When NaCrO2 in C2/m is calculated with r²SCAN (remark: doubtful), the hole conductivity effective mass (directional harmonic mean) is 3.713 m₀.

We ran PBEsol on rock-salt germanium telluride and found that its mean atomic volume is 26 Å³/atom. Experiment gives it a volume of 26.81 Å³/atom (diffraction).

We ran PBEsol on thortveitite-type Cd2As2O7 in C2/m and found that its mean atomic volume is 14 Å³/atom. In experiments on it, the volume is 13.55 Å³/atom (293 K, diffraction).

We ran PBEsol on Heusler VFe2Al and found that its VRH shear modulus G is 148.2 GPa, its Young's modulus (Voigt–Reuss–Hill average) is 368.6 GPa, its elastic modulus C11 is 444.4 GPa, its elastic modulus C12 is 136.6 GPa, its elastic modulus C44 is 144.6 GPa and its Poisson's ratio νH in the Hill approximation is 0.243.

We ran LDA on Ge4SSe3 in #6 (remark: doubtful: it includes the strain energy of another functional's geometry) and found that its formation energy per atom is -0.2 eV atom⁻¹.

When CaPbTi2O6 in #123 is calculated with RPBE, the conduction-band effective mass is 0.66 m₀.

When Ru2IrCuAl4 in Pmmm (+1.5% biaxial strain in the (100) plane) is calculated with PBE, the maximum first-shell bond length around copper is 3.011 Å and the relative change in the (100) interplanar spacing is -1.156 %.

We ran r²SCAN on fluorite-type lanthanum dihydride in #225 (uniaxial strain ∥ [001]: +1.5%) (remark: without LO-TO splitting) and found that its top zone-centre optical mode is 958 1/cm.

We ran LDA on Mg2CdO3 in #12 (under biaxial strain of -0.75% in the (100) plane) and found that its conduction-band effective mass is 0.27 m₀.

We ran PBE on Mn3Pt3Ni2 in #99 (at the lattice parameters of Mn3Co3Ni2) and found that its DOS within ~0.2 eV of EF is 0.901 states/eV per atom.

We ran PBE0@PBE on Tl2Al2SO3 in #166 (at the lattice parameters of Cs2Al2SO3) and found that its computed E_gap is 3.1 eV.

When HfTa2NbC4 in #10 is calculated with r²SCAN, the DOS within ~0.2 eV of EF is 0.303 states/eV per atom.

When Sc3Al2N5 in #139 is calculated with PBE (remark: without LO-TO splitting), the top zone-centre optical mode is 774 1/cm.

We ran LDA on Ba2ZrSnO6 in #123 (under biaxial strain of +2.4% in the (001) plane) and found that its conduction-band effective mass is 0.32 m₀.

We ran HSE06@PBE on CuPt-ordered Ga2PAs in R3m (at 1 GPa) and found that its computed direct gap Eg,dir is 1.587 eV. In the lab, GaP0.5As0.5 (alloy, F-43m) shows a smallest direct gap of 2.04 eV (polycrystal, 1e+17 carriers per cm³, 300 K, electroreflectance).

We ran LDA on a sheet of CuSnO2 (under an in-plane biaxial strain of +2.25%) (remark: doubtful: the average over energy may be far from the value at the Fermi level itself, and can even change the other way) and found that its DOS within ~0.2 eV of EF is 0.328 states/eV per atom.

We ran MACE-MPA-0 (machine-learned potential) on CuAlCr2S6 in #146 and found that its elastic modulus C44 is 5.79 GPa.

We ran PBE on Mn3Ni5 in Im-3m and found that its magnetic moment is 1.8 Bohr magnetons per atom.

When CsP4F13 in I-4 (on the lattice of CsAs4F13) is calculated with PBEsol (remark: doubtful), the computed direct gap Eg,dir is 4.682 eV.

We ran WC on Co4PtNi2Al in #166 and found that its computed E_gap is 0.0 eV.

When Sc2GaAlO6 in #146 is calculated with PBEsol, the a is 5.100 Å, the lattice constant c is 13.72 Å, the calculated density is 4.556 g/cm^3, the mean nearest-neighbor separation is 1.945 Å, the d_min(Ga–first shell) is 1.949 Å and the maximum first-shell bond length around gallium is 2.083 Å.

When zinc-blende GaAs in F-43m is calculated with PBE+D3(BJ), the computed direct gap Eg,dir is 0.416 eV. Experiment gives it a band gap of 1.42 eV (zincblende, 297 K, earlier measurement quoted from literature).

We ran PBEsol on aluminum nitride (AlN) in #194 and found that its K0 is 252 GPa. Experimentally, AlN (wurtzite, P63mc) has a bulk modulus of 210 GPa (300 K, adiabatic, derived from single-crystal stiffnesses).

When MoSSe in #187 (+1.5% equibiaxial strain in (0001), other strain components zero) is calculated with GFN1-xTB (tight binding) (remark: doubtful: it relaxed to a cell whose proportions differ from the given one's by over 8%), the lowest Γ-point phonon frequency excluding acoustic modes (imaginary reported as negative) is 16.53 1/cm.

We ran PBEsol+U on calcite-type FeBO3 in R-3c (remark: not the ground state) and found that its conduction-band effective mass is 1.51 m₀.

When TiGeO4 in #65 is calculated with r²SCAN, the mean atomic volume is 10 Å³/atom.

We ran HSE06 on Zr2SnSiO8 in #47 (at the lattice parameters of Ge2SnSiO8) and found that its computed E_gap is 3.7 eV.

When GaAlAsSb in #25 is calculated with MACE-MPA-0 (machine-learned potential), the mean atomic volume is 27 Å³/atom.

When TbSnAs in #187 is calculated with PBEsol, the DOS within ~0.2 eV of EF is 3.005 states/eV per atom, the mean carrier speed at the Fermi energy is 1.136 10⁵ m/s, the spin polarization around the Fermi energy is -86.81 % and the maximum spin magnetic moment on a single atom is 5.613 Bohr magnetons.

We ran CHGNet 0.3.0 (machine-learned potential) on Zn2SeTe in #160 (uniaxial strain ∥ [0001]: -1%) and found that its lowest Γ-point phonon frequency excluding acoustic modes (imaginary reported as negative) is 29.90 1/cm.

When MgCrPCl in #160 is calculated with PBE+D3(BJ), the computed E_gap is 0.0 eV.

When KCoF3 in P4/mmm (-1% uniaxial strain along [100]) is calculated with PBEsol, the mean atomic volume is 13 Å³/atom. Experimentally, unstrained KCoF3 (Pm-3m) has a volume of 13.49 Å³/atom (diffraction).